{"formula": "trigonal Hf2 S5 Ta1 Te1", "sg": "P3m1, #156", "xc": "HSE06+D3(BJ)", "density of states within about 0.2 eV of the Fermi level [states/eV per atom]": 0.288}
{"formula": "Ti2Ge", "sg": "I4/mcm", "xc": "hybrid DFT (HSE06)", "formation energy [eV/atom]": -0.63}
{"formula": "monoclinic Bi3 Ga1 S3 Te3", "sg": "Pm, #6", "case": "-1.2% (001) biaxial strain", "xc": "r2SCAN+rVV10", "median energy of the optical transitions [eV]": 3.106, "energy relative to the unstrained cell [meV/atom]": 1.760, "mean in-plane stress, positive in tension [GPa]": -0.761}
{"formula": "orthorhombic In1 O2 Y1", "sg": "Pmmm, #47", "xc": "DFT (r2SCAN)", "volume [Å³/atom]": 14.5}
{"formula": "CaFeCoSiGe", "sg": "P4mm", "xc": "DFT (r2SCAN)", "formation energy [eV/atom]": -0.41}
{"formula": "CaAgAsS4", "sg": "I-4", "case": "I-4 order with 78% unlike pairs", "xc": "DFT-LDA", "remark": "doubtful: it includes the strain energy of another functional's geometry", "energy relative to the I-4 order with 100% unlike pairs [meV/atom]": -25.18}
{"formula": "orthorhombic Cs1 I3 Pb1", "sg": "Cmcm, #63", "xc": "AM05", "volume [Å³/atom]": 44.9, "experiment": "Cs1 I3 Pb1 (Pnma): volume = 44.51 Å³/atom (295 K, diffraction)"}
{"formula": "tetragonal Cu1 Mn1 Zn6", "sg": "P4/mmm, #123", "case": "+2% (001) biaxial strain", "xc": "DFT-LDA", "net magnetic moment [μB/atom]": 0.36}
{"formula": "rhombohedral Cu1 In1 O6 Sn2", "sg": "R3, #146", "xc": "DFT (r2SCAN)", "volume [Å³/atom]": 12.4}
{"formula": "tetragonal Al1 Ir6 Zr1", "sg": "P4/mmm, #123", "case": "uniaxial strain ε = +2% along [001]", "xc": "vdW-DF-cx", "density of states within about 0.2 eV of the Fermi level [states/eV per atom]": 0.886}
{"formula": "monoclinic In2 O3", "sg": "C2/m, #12", "case": "-3% (001) biaxial strain", "xc": "hybrid DFT (HSE06)", "theoretical smallest direct gap [eV]": 2.351, "experiment": "unstrained In2 O3 (Ia-3): band gap = 2.6 eV"}
{"formula": "AlBN2", "sg": "P3m1", "xc": "GW (G0W0@HSE06)", "theoretical smallest direct gap [eV]": 7.260}
{"formula": "GdAlH6", "sg": "R-3m", "xc": "PBEsol+D3", "net magnetic moment [μB/atom]": 0.88}
{"formula": "monoclinic ordered Cd0.5Hg0.25Zn0.25Te", "sg": "Cm, #8", "xc": "Stillinger-Weber (force field)", "remark": "without LO-TO splitting", "highest zone-center phonon frequency [cm-1]": 256}
{"formula": "triclinic ordered AgCd0.5Zn1.5GaS4", "sg": "P1, #1", "case": "at 6 GPa", "xc": "SevenNet-l3i5+D3(BJ) (machine-learned potential)", "volume [Å³/atom]": 19.6}
{"formula": "RaSrSTe", "sg": "P2/m", "case": "Pm order with 67% unlike pairs", "xc": "r2SCAN+SOC", "remark": "doubtful: it includes the strain energy of another functional's geometry", "energy relative to the R3m order [meV/atom]": 40.09}
{"formula": "orthorhombic B6 Mn2 Y1", "sg": "Immm, #71", "xc": "DFT (PBEsol)", "density of states within about 0.2 eV of the Fermi level [states/eV per atom]": 0.408, "spin polarisation near the Fermi level [%]": 12.94, "largest spin moment on one atom [μB]": 0.585}
{"formula": "trigonal Al3 Pt1 Ta1 Ti1", "sg": "P-3m1, #164", "case": "P-3m1-ordered, unlike-pair fraction 62%", "xc": "PET-MAD-S 1.6 (machine-learned potential)", "volume [Å³/atom]": 15.4}
{"formula": "tetragonal As1 Bi1 Ca2 O1 Sr2", "sg": "I4mm, #107", "case": "+1.5% (110) biaxial strain", "xc": "DFT (PBEsol)", "mean electron effective mass [m_e]": 0.19}
{"formula": "tetragonal Hg1 S1 Sn1 Te1", "sg": "P4/mmm, #123", "xc": "DFT (PBEsol)", "volume [Å³/atom]": 25.8}
{"formula": "tetragonal Fe5 Ni3 Pt1 Zn1", "sg": "P4mm, #99", "xc": "N12", "formation energy [eV/atom]": -0.02}
{"formula": "hexagonal O2 Ti1", "sg": "P63/mmc, #194", "xc": "HSE06+BSE", "binding energy of the lowest direct exciton [eV]": 1.216, "energy of the lowest bright exciton [eV]": 3.709, "onset of strong absorption (10 per μm) [eV]": 3.515, "reflectance at 589 nm [%]": 10.05, "refractive index at 589 nm": 1.928, "experiment": "O2 Ti1 (anatase, I41/amd): refractive index = 2.55 (in air); O2 Ti1 (rutile, P42/mnm): exciton binding energy = 6 meV"}
{"formula": "rhombohedral Ba1 F6 Mo1", "sg": "R-3, #148", "xc": "DFT (PBEsol)", "volume [Å³/atom]": 22.9}
{"formula": "hexagonal Ag2 B1", "sg": "P63/mmc, #194", "xc": "DFT (PBEsol)", "bulk modulus [GPa]": 128}
{"formula": "Zr3TaAu8", "sg": "Immm", "xc": "HISS", "density of states within about 0.4 eV of the Fermi level [states/eV per atom]": 0.337}
{"formula": "Sc3Zr3MnSb2", "sg": "P-62m", "xc": "PET-OMat-S (machine-learned potential)", "bulk modulus [GPa]": 84}
{"formula": "monoclinic Ag2 Cd1 S3 Si1 Te1", "sg": "Pm, #6", "xc": "PET-OMat-S (machine-learned potential)", "volume [Å³/atom]": 25.1}
{"formula": "triclinic C10H6Te2", "sg": "P-1, #2", "xc": "HSE06+D3", "theoretical smallest direct gap [eV]": 2.894, "hole mass (harmonic mean over directions) [m_e]": 2.081}
{"formula": "hexagonal Al1 Fe3 Sn2", "sg": "P6/mmm, #191", "xc": "DFT (PBEsol)", "formation energy [eV/atom]": -0.10}
{"formula": "rhombohedral Cs3 H3 Mo1 O3", "sg": "R3, #146", "xc": "PET-MAD-S 1.6+D3(BJ) (machine-learned potential)", "remark": "without LO-TO splitting", "highest zone-center phonon frequency [cm-1]": 1450}
{"formula": "monoclinic Hf3 Pd1 Si3", "sg": "C2/m, #12", "xc": "DFT (PBEsol)", "density of states within about 0.4 eV of the Fermi level [states/eV per atom]": 0.413}
{"formula": "delafossite CuInO2", "sg": "R-3m, #166", "case": "shear strain of +3% between the [1-100] and [11-20] directions", "xc": "HLE16", "mean electron effective mass [m_e]": 0.41}